Calculated properties

PBE0 run on PbSbAsO₆ in P312, #149 finished: computed band gap = 3.87 eV
WC run on WSe₂, 2D sheet finished: computed band gap = 1.76 eV
hybrid DFT (HSE06) run on hexagonal Na₃Bi in P6₃/mmc, #194, (0001) surface plane, 14.0 Å film finished: computed band gap = 0.00 eV; vs experiment: Na3Bi (bilayer (two triple layers), (001) oriented, P63/mmc): band gap 0.41 eV (few layers, film, 2 layers, 5 K, scanning tunnelling spectroscopy)
DFT-PBE run on beta-Ga₂O₃ in C2/m, #12, (100) surface plane, 11.9 Å film finished: computed band gap = 2.18 eV; vs experiment: bulk Ga2O3 (β, C2/m): optical gap 4.7 eV (single crystal, (100) face, UV transmission)
HSE06@PBE run on GeSiO₄ in Cmmm, #65, (010) surface plane, 6.1 Å film finished: computed band gap = 4.40 eV
DFT (r2SCAN) run on CdI2-type HfS₂, 2D sheet, 1 layer finished: computed band gap = 1.65 eV; vs experiment: bulk HfS2 (P-3m1): band gap 1.7 eV
HSE06@PBE run on wurtzite AlSb in P6₃mc, #186, (101̄0) surface plane, 7.5 Å film finished: computed band gap = 1.64 eV; vs experiment: bulk AlSb (zincblende, F-43m): band gap 1.6 eV (0 K)
HSE06@PBE run on rutile GeO₂, (001) surface plane, 4.4 Å film finished: computed band gap = 2.07 eV; vs experiment: bulk GeO2 (rutile, P42/mnm): band gap 4.6 eV (single crystal, spectroscopic ellipsometry)